Computed values

Compound; Space group; Case; Functional; Remark; Result; measured
Rh₃Sb; Pm3̄m; same cell size and shape as VRh₃; DFT-r2SCAN; -; "density of states within about 0.2 eV of the Fermi level 0.418 states/eV per atom; mean Fermi velocity 4.269 10⁵ m/s; Drude plasma energy (mean over directions) 4.122 eV; resistivity times mean free path, ρλ (mean over directions) 14.81 10⁻¹⁶ Ω m²"; -
AcCuF₆; C2/m; -; DFT-PBEsol; doubtful; hole mass (harmonic mean over directions) 2.206 m_e; -
Ba₂S₄SrZn; Cmmm; -; DFT-PBEsol; doubtful; "mean electronic relative permittivity 5.907; long-wavelength refractive index (mean over directions) 2.430"; -
Ni₂ScSi₂; I4/mmm; -; DFT-r2SCAN; without LO-TO splitting; highest zone-center phonon frequency 464 cm-1; -
rock-salt TiC; Fm-3m; +1% uniaxial strain along [111]; DFT-r2SCAN; -; calculated band gap 0.00 eV; -
Nb₄S₃Se₂Te₃; P3m1; -; r2SCAN+rVV10; -; formation energy -0.89 eV/atom; -
GaNaO₂; R3̄m; (0001) in-plane biaxial strain of +3%, no out-of-plane cell relaxation; DFT-r2SCAN; -; "energy relative to the unstrained cell 21.71 meV/atom; mean in-plane stress, positive in tension 10.64 GPa"; -
CaRhNiSi2; I-4m2; -; SOGGA; -; volume 15.5 Å³/atom; -
Ca4Co; Pm-3m; -; DFT-HSE06; -; lowest optical phonon at the zone centre (negative if imaginary) 77.01 cm⁻¹; -
HfO2; P42/nmc; at 2.5 GPa; PET-OMAD-S (machine-learned potential); -; volume 10.7 Å³/atom; HfO2 (P21/c) at ambient pressure: volume 11.53 Å³/atom (diffraction)
GeNiSc; Pnma; -; DFT-r2SCAN; -; "density 6.324 g/cm³; mean distance to the nearest neighbour 2.507 Å; lattice constant a 6.471 Å; lattice constant b 4.066 Å; lattice constant c 7.038 Å; mean distance from the Sc site to its 11 nearest neighbours 2.874 Å"; a = 6.454, b = 4.071, c = 7.068 Å (powder X-ray diffraction, on the paper's own axes)
F₄GaTl; P4/mmm; -; HSE06+BSE; -; "binding energy of the lowest direct exciton 0.974 eV; energy of the lowest bright exciton 4.954 eV; refractive index at 589 nm with excitons 1.831"; -